Calculated properties

B1 lithium fluoride by GW (G0W0 from PBE) -> computed band gap 13.56 eV; vs lab value: band gap 14.2 eV
Cu2O [Pn-3m] by PBE+D3(BJ) -> computed band gap 0.43 eV; vs lab value: band gap 2.17 eV (cuprite)